First-principles data

Formula	Symmetry	Case	Theory	Remark	Calculated electronic band gap [eV]	lab value
ordered Cd0.75Zn0.25Se	Pm, #6	uniaxial ε_[100] = +2.4%, ε_⊥ = 0	HSE06@PBE	-	1.37	-
NaLiAu2Se2	P4mm	-	WC	-	0.00	-
IrCoNi2Si4	Pm, #6	using the IrPdNi2Si4 cell parameters	r2SCAN	-	0.00	-
ZrTi3O8	P2/m	-	PBE	-	1.93	-
Zn2AsI	P3m1	-	PBEsol	-	0.00	-
zinc-blende hafnium carbide	F-43m, #216	-	HSE06@PBE	doubtful: the step to a band edge, which was taken from another method's bands, may not hold here	0.92	-
SrAg2Al2	I4/mmm, #139	-	PBEsol	-	0.00	-
Ag5CdSn2	Pmm2, #25	under uniaxial strain of +2% in the [100] direction	vdW-DF-cx	-	0.00	-
YAlO3	I4/mcm	-	PBE	-	3.69	-
AuAg	R-3m, #166	-	LAK	-	0.00	-
MgZn2O3	Imm2, #44	(001)-plane biaxial strain: -1.6%	PBEsol	-	1.41	MgZn2O3 (alloy, P63mc): band gap = 3.99 eV (film, optical transmission)
CdZnSnO4	Pmma	-	PBE	-	0.38	-